MoOCl3 [P42nm] was studied in DFT (PBE), where its volume equals 29 Å³ per atom.
CeRuB4 [Cmmm] was studied in DFT (r2SCAN), where its volume equals 11 Å³ per atom.
beta-Fe₂Mo₃O₁₂ was studied in r2SCAN+U, where its volume equals 17 Å³ per atom.
NiAs-type IrSn was studied in DFT (PBE), where its volume equals 20 Å³ per atom. When it is measured, the volume is 19.05 Å³/atom (diffraction).